First-principles data

## cubic barium stannate
SevenNet-l3i5 (machine-learned potential) results
volume: 14.7 Å³ per atom
experimental value: volume 13.87 Å³/atom (diffraction)

## AlNi$_{2}$Ru$_{3}$ (P3m1)
HSE06 results
ΔE$_{f}$: -0.05 eV per atom

## Ag$_{2}$NbTa$_{2}$W (Cmmm)
optPBE-vdW results
mean density of states in a window of roughly ±0.2 eV centred on E$_{F}$: 0.604 states/eV per atom

## Hf$_{4}$InNb$_{4}$Zn (Cmmm)
HSE12+SOC results
mean density of states in a window of roughly ±0.4 eV centred on E$_{F}$: 0.710 states/eV per atom
energy of mixing ΔE$_{mix}$ (reference states: Hf$_{2}$Nb$_{2}$In and Hf$_{2}$Nb$_{2}$Zn, both in space group I4/mmm): 3.694 meV per atom

## AsBiSb$_{2}$Sc$_{4}$ (P2/m)
PBEsol results
remark: without LO-TO splitting
highest phonon wavenumber at q = 0 (without LO–TO splitting): 260 1/cm

## MoTiZn$_{4}$ (P4/mmm)
HSE06 results
elastic stiffness constant C$_{33}$: 161.0 GPa
elastic stiffness constant C$_{44}$: 97.30 GPa
ν (Hill average): 0.301
v$_{L}$ (polycrystal): 5.063 km/s
transverse elastic wave velocity in the polycrystal: 2.703 km/s
Θ$_{D}$ (elastic): 366.3 K

## AsCdMgSb$_{3}$Si$_{2}$ (P1)
HSE06 results
highest phonon frequency at q = 0 for the cell used in the calculation: 365.1 1/cm
energy of mixing ΔE$_{mix}$ (reference states: MgCdSi$_{2}$As$_{4}$ and MgCdSi$_{2}$Sb$_{4}$, both in space group I-4): 11.81 meV per atom

## kotulskite (palladium monotelluride) (P6$_{3}$/mmc), -0.75% [0001] uniaxial strain
HSE06 results
volume: 21.3 Å³ per atom
experimental value: unstrained PdTe (P63/mmc): volume 21.17 Å³/atom (diffraction)